Calculated properties

| Crystal | Symmetry | Case | Method | Remark | Calculated band gap [eV] | lab value |
|---|---|---|---|---|---|---|
| Ca3PN3 | P4/mmm, No. 123 | at the lattice parameters of Ca3BN3 | DFT-HSE06 | - | 0.00 | - |
| Sc3Al | I4/mmm, No. 139 | - | DFT-HSE06 | - | 0.00 | - |
| ScZnPO | R-3m | - | DFT-HSE06 | - | 1.45 | - |
| SbSeCl | R3m, No. 160 | - | rev-vdW-DF2 | - | 0.88 | - |
| In2Al3As3P2 | R3m, No. 160 | - | HISS+SOC | - | 2.33 | - |
| MgSc2Pd3 | P4/mmm, No. 123 | under 10 GPa pressure | DFT-HSE06 | - | 0.00 | - |
| Ba2InO3Cl | P4/nmm, No. 129 | - | DD-RSH-CAM | - | 4.73 | - |
| TiGe | P-6m2, No. 187 | at the lattice parameters of SnGe | MS-B86bl | - | 0.00 | - |
| CrWPt10 | I4/mmm, No. 139 | - | HISS | - | 0.00 | - |
| Sc2BiO2 | I4/mmm | on the lattice of Y2BiO2 | PBEsol+SOC | - | 0.00 | - |
| MgZrIrCo | F-43m, No. 216 | (110)-plane biaxial strain: +3%, cell clamped out of plane | DFT-r2SCAN | - | 0.00 | - |
| orthorhombic YInO3 | - | +1.6% biaxial strain parallel to (010) | r²SCAN+D3(BJ) | - | 3.39 | unstrained YInO3 (P63cm): band gap = 3.8 eV (powder, diffuse reflectance edge) |
| Mg2CuAl | Amm2 | - | BLYP | - | 0.00 | - |
| Ru3Al5 | P2/m | - | HSE12s+SOC | - | 0.00 | - |
| PbGe2Te3 | Cm, No. 8 | +2% biaxial strain parallel to (001) | DD-r²SCANH | - | 0.78 | - |
| CrWCl6 | R-3, No. 148 | - | DFT-HSE06 | not the ground state; doubtful | 0.65 | - |
| Al4PAs2Sb | P-4m2 | - | DFT-PBEsol | - | 0.95 | - |
| MgO2 | Cmcm, No. 63 | - | DFT-HSE06 | - | 3.95 | MgO2 (Pa-3): optical gap = 4.41 eV (nanostructure, UV-Vis absorption) |
| AlPbO3 | P-31m, No. 162 | - | LAK | - | 0.61 | - |
| Y2InCu3O6 | C2/m | at 8 GPa | MGGAC | - | 2.35 | - |
| Ag8SF6 | R-3, No. 148 | +1% biaxial strain parallel to (10-10) | DFT-PBEsol | doubtful: the gap is so narrow that the bands may be crossed or inverted | 0.05 | - |
| Sc2NS | R3m, No. 160 | - | DFT-HSE06 | - | 0.00 | - |
| K5CuSbAs | R3m, No. 160 | - | optPBE-vdW | - | 0.72 | - |
| orthorhombic HgO | - | (001)-plane biaxial strain: +2%, cell clamped out of plane | rVV10 | - | 1.03 | unstrained HgO (Pnma): band gap = 2.15 eV (300 K) |
| Cd4Hg2SSe5 | P3m1, No. 156 | - | PBE0+SOC | - | 1.25 | - |
| MgSiO3 | R3c | at 6 GPa | DFT-HSE06 | - | 7.91 | MgSiO3 (enstatite, Pbca) at ambient pressure: band gap = 8.8 eV (300 K, normal-incidence specular reflectance) |
| Pt4ZnGe2 | P4/mmm | - | DFT-HSE06 | - | 0.00 | - |
| Ru3Zn | Pmmm, No. 47 | - | DFT-HSE06 | - | 0.00 | - |
| MgZn3STe3 | R3m | on the lattice of CdZn3STe3 | TPSSh | - | 1.90 | - |
| Zn3Cu | P63/mmc, No. 194 | - | DFT-HSE06 | - | 0.00 | - |
| NaNCO | R-3, No. 148 | at the lattice parameters of AgNCO | CAM-B3LYP | - | 9.30 | - |
| Mo4GaC2As | P-6m2, No. 187 | - | DFT-HSE06 | - | 0.00 | - |